| Formula | Symmetry | System | Theory | Remark | Result | observed |
|---|---|---|---|---|---|---|
| thortveitite-type Cd2As2O7 | C2/m | - | AFQMC on cohesion (with the RPA's size correction) | - | cohesive energy by AFQMC 3.98 eV per atom; share of the cohesive energy that comes from correlation 50 % | - |
| wurtzite boron monophosphide | - | - | r2SCAN+rVV10 | - | bulk modulus 172 GPa | BP (zinc blende, F-43m): bulk modulus 173 GPa (elastic measurements) |
| LiCo2Ni8 | C2/m | - | r2SCAN | - | volume 11 Å³ per atom | - |
| Ti4CuBi2 | I4/mcm | - | r2SCAN+DMFT at 600 K with a fixed double counting, paramagnetic | - | paramagnet's gap by DMFT 0.0 eV; mass enhancement by DMFT 1.43; electronic heat capacity coefficient γ by DMFT, per formula unit 36.1 mJ/(mol K²); largest instantaneous local moment along one axis by DMFT 1.68 μB; paramagnet's largest lasting local moment along one axis by DMFT 0.42 μB | - |
| cubic K3GaF6 (tripotassium hexafluorogallate) | Fm-3m, No. 225 | - | HSE06 | - | calculated band gap 8.4 eV | - |
| orthorhombic Sc4SnS2 | Cmcm, No. 63 | - | r2SCAN | - | volume 21 Å³ per atom | - |
| orthorhombic Ag3PS4 (silver orthothiophosphate) | Pmn2_1, No. 31 | - | the RPA on a reaction (on r2SCAN's orbitals) | - | energy to give off solid S by the RPA 0.46 eV per S atom | - |
| monoclinic GeI2Cl2 | C2/c, No. 15 | - | the RPA on a reaction (on r2SCAN's orbitals, with some energies from r2SCAN+rVV10) | with the correction of another form of a product | energy to give off solid I by the RPA 0.35 eV per I atom | - |
| AlAs (aluminium arsenide) | - | - | HSE06 | - | volume 23 Å³ per atom | volume 22.67 Å³/atom (diffraction) |
| hexagonal Ti2MnFe3 (21-30) | P6_3/mmc, No. 194 | - | r2SCAN | - | surface energy 2.6 J/m² | - |
| LaCo4B | P6/mmm | (20-21) surface | r2SCAN | - | surface energy 1.8 J/m² | - |
| monoclinic SbPO4 (antimony orthophosphate) | P2_1/m, No. 11 | - | HSE06+D3 | - | calculated least direct gap 5.86 eV; density 4.49 g/cm³; energy above competing phases -77 meV/atom | density 4.45 g/cm³ (X-ray density) |
| tetragonal LiScSb | P4/nmm, No. 129 | - | r2SCAN | - | net magnetic moment 0.0 μB per atom | - |
| Ag2CdSiTe4 | I-42m | - | HSE06 | - | calculated least direct gap 1.10 eV; density 5.68 g/cm³; energy above competing phases -4 meV/atom | - |
| monoclinic NaMoO3F | P2_1/m, No. 11 | - | r2SCAN | - | net magnetic moment 0.0 μB per atom | - |
| hexagonal BaZn(BO3)F | P-6, No. 174 | - | HSE06 | - | calculated least direct gap 6.10 eV | - |
| tetragonal FeNiPt6 | P4/mmm, No. 123 | - | r2SCAN | - | largest atomic moment 3.53 μB; magnetisation 0.62 T; size of the spin polarisation at Fermi level 12 %; lead of parallel spins over the best other order 24 meV per magnetic atom | - |
| columbite copper(II) niobate | - | - | r2SCAN+U | - | calculated least direct gap 2.40 eV | - |
| tetragonal TaNi9Sb2 | P4/mmm, No. 123 | - | r2SCAN | - | shear modulus 84 GPa; Young's modulus 221 GPa | - |
| ScTiCo2 | Fm-3m | - | r2SCAN | - | largest atomic moment 1.29 μB; magnetisation 0.21 T; size of the spin polarisation at Fermi level 75 % | - |
| monoclinic SbS2 | P2_1, No. 4 | - | a photovoltaic cell's simulation (drift-diffusion, with HSE06's gap and AMSET on r2SCAN's bands) | - | cell efficiency in sunlight 15.2 %; fill factor in sunlight 80 %; short-circuit current per watt in sunlight 199 mA/W; open-circuit voltage in sunlight 0.96 V | - |
| rhombohedral Cu2Cr3SbS8 | R-3m, No. 166 | - | r2SCAN | - | shear modulus 48 GPa; Young's modulus 124 GPa | - |
| monoclinic K3Cr11S18 | C2/m, No. 12 | - | r2SCAN | - | formation energy -1.2 eV per atom | - |
| LiScSn | P4/nmm | - | r2SCAN | - | density 4.42 g/cm³; energy above competing phases 65 meV/atom; cohesive energy 3.53 eV/atom; states at Fermi level 0.34 per eV per atom | - |
| stannite Cu2BeSnS4 | - | - | HSE06 | - | calculated band gap 1.2 eV | - |
| tetragonal Mn5B3 (102) | I4/mcm, No. 140 | - | r2SCAN | - | work function 4.4 eV | - |
| triclinic Au2BrCl3 (100) | P-1, No. 2 | - | r2SCAN+rVV10 | - | surface energy 0.2 J/m² | - |
| orthorhombic InAl4Sb5 | Imm2, No. 44 | - | HSE06 | - | calculated least direct gap 1.68 eV | - |
| Ti4Sn | P21/m | (112) surface | r2SCAN | - | surface energy 1.7 J/m² | - |
| cubic ZrTi2H4 | Fd-3m, No. 227 | - | r2SCAN | - | density 4.73 g/cm³; energy above competing phases -20 meV/atom; cohesive energy 4.02 eV/atom; states at Fermi level 0.05 per eV per atom | - |
| tetragonal iron hemiboride | I4/mcm, No. 140 | - | r2SCAN | - | net magnetic moment 1.6 μB per atom | saturation moment per atom 1.27 μB (0 K, absolute saturation) |
| Sb3AsTe3 | R3m | - | HSE06 | - | calculated least direct gap 0.08 eV | - |